At the DD-r2SCANH level, HgS2TeZn2 (space group I-4m2, No. 119) shows a calculated energy gap of 1.25 eV.

At the HSE level, C3Cr2Ta2 (space group C2/m, No. 12) shows a calculated energy gap of 0.00 eV.

According to HISS, Be2Cd3STe4 (space group Cm, No. 8) (applied [010]–[100] shear of +3%) has a calculated energy gap of 2.33 eV.

According to TASK, CrCo7 (space group P4/mmm) (+1.5% biaxial strain in the (001) plane) has a calculated energy gap of 0.00 eV.

According to HSE06@PBE, Ge2SSe (space group Pmn2_1, No. 31) (biaxially strained by +0.8% in the (010) plane) has a calculated energy gap of 1.61 eV. In the lab, unstrained Ge2SSe (alloy, Pnma) shows a band gap of 1.28 eV (optical absorption).

According to HSE, Al6CrHf (space group P4/mmm, No. 123) (all spins aligned parallel) has a calculated energy gap of 0.00 eV.

At the evGW@r2SCAN level, As3LiO8 (space group C2/m, No. 12) (biaxially strained by +1.5% in the (001) plane) shows a calculated energy gap of 4.67 eV.

At the AM05 level, FeTi2Si2 (space group C2/m) (-3% biaxial strain in the (001) plane) shows a calculated energy gap of 0.00 eV.

According to HSE, AgAlGeS4 (space group C2) has a calculated energy gap of 2.62 eV.

According to HSE, strontium orthostannate (space group I4/mmm, No. 139) (pressurized to 15 GPa) has a calculated energy gap of 5.44 eV. When Sr2SnO4 (Cmce) at ambient pressure is measured, the optical gap is 4.6 eV (roughly, at an unstated temperature, by optical absorption).

At the revTPSS level, Ba2Br6KTl (space group R3, No. 146) shows a calculated energy gap of 4.57 eV.

According to HSE, Al6Si5 (space group R-3c) (+1% uniaxial strain along [0001]) has a calculated energy gap of 0.95 eV.